Zn2MoO4(SeO3) (P21): calculated and measured properties

Volume: calculated: vdW-DF3-opt2 13.93 Å³/atom; DFT-r2SCAN 13.91 Å³/atom; LAK 14.21 Å³/atom; DFT-PBE 15.03 Å³/atom; optB88-vdW 14.14 Å³/atom; DFT-HSE06 14.42 Å³/atom; revTPSS 14.12 Å³/atom; MS2 13.91 Å³/atom; rVV10 14.33 Å³/atom; DFT (LDA) 13.06 Å³/atom; PBE0 14.37 Å³/atom; DFT-PBEsol 13.89 Å³/atom; rev-vdW-DF2 14.07 Å³/atom; AM05 14.32 Å³/atom | experiment: 13.87 Å³/atom (293 K, diffraction)
Density: calculated: DFT-HSE06 4.37 g/cm³; DFT-r2SCAN 4.53 g/cm³ | experiment: 4.545 g/cm³ (monoclinic, X-ray density)